Within r2SCAN+rVV10, Fe2(OH)3Br [Pm] is found to have a formation enthalpy of -1.07 eV/atom. LiFeF<sub>4</sub> [P3<sub>1</sub>21] was studied in r2SCAN+U, where its formation enthalpy equals -2.68 eV/atom. Within PBE, Heusler Co<sub>2</sub>VGa is found to have a formation enthalpy of -0.30 eV/atom. Measurements on it find a formation enthalpy of -113 kJ/mol (at 298 K, by direct synthesis calorimetry). Within r²SCAN, PaNiAsN [P4/nmm] is found to have a formation enthalpy of -1.32 eV/atom. RbLuS<sub>2</sub> [R-3m] was studied in r2SCAN+rVV10, where its formation enthalpy equals -2.13 eV/atom. Within r²SCAN, Zr<sub>2</sub>AsPSe<sub>2</sub> [P-4m2] is found to have a formation enthalpy of -1.23 eV/atom. BaMgTe<sub>2</sub> [I4/mcm] was studied in PBE, where its formation enthalpy equals -1.28 eV/atom. Within r2SCAN+rVV10, AgPbSeF [P4/nmm] is found to have a formation enthalpy of -1.19 eV/atom.